Compound; Symmetry; Case; observed; Functional; Remark; Calculated band gap [eV]
molybdenum triselenide; P4/ncc, No. 130; -; -; HSEsol; doubtful: the step to a band edge, which was taken from another method's bands, may not hold here; 0.66
tungsten zirconium selenide (WZrSe4); -; freestanding sheet; -; HSE06 hybrid DFT; -; 0.00
ordered Hf0.5Zr0.25Ti0.25O2; C222, No. 21; -; -; PBE0; -; 5.31
ordered SnS1.5Se0.5; Cm, No. 8; freestanding sheet, 3L; -; r²SCAN+D3(BJ); -; 1.23
Sb2STe2; C2/m; (010) surface, 8.3 Å film; -; HSE06 hybrid DFT; doubtful: the cells may differ in a second way, such as a distortion that only some of them made, so their differences needn't come from the stated change; 1.57
palladium ditelluride; Pa-3, No. 205; -; PdTe2 (P-3m1): band gap 0 eV (a metal, no gap); DFT (PBEsol); -; 0.00
HfPb2Si3N8; Pm, No. 6; -; -; r²SCANh; -; 1.39
chalcopyrite MgSiN2; I-42d; (110) surface, 9.8 Å film; bulk MgSiN2 (wurtzite-type superstructure, orthorhombic, Pna21): band gap 5.6 eV (powder, X-ray absorption and emission spectroscopy); HSE06@PBE; -; 3.87
ScGeSbTe4; R3m; sheet, 1 layer; -; RPBE; -; 0.43
GaAl2P2N; Imm2, No. 44; (1 0 0) surface, 3.6 Å thick; -; AM05; -; 1.28
ordered PbTe0.75S0.25; Pm-3m, No. 221; -; -; r2SCAN meta-GGA; -; 0.27
MgGeO2; Pm, No. 6; -; -; B3LYP; -; 3.49
HfGeTi2O8; P3, No. 143; -; -; DFT (PBEsol); -; 3.56
zinc-blende CdS; F-43m; (110) surface, 8.4 Å film; bulk CdS (sphalerite, F-43m): band gap 2.42 eV (298 K); vdW-DF-cx; -; 1.57
ordered Sn0.5Si0.5O2; Cmmm, No. 65; (0 1 0) surface, 12.9 Å thick; -; DFT (PBEsol); -; 1.49
WSSe; R3m, No. 160; -; WSSe (R3m): optical gap 1.77 eV (film, 1 layer, 295 K, micro-photoluminescence peak); rSCAN; -; 0.94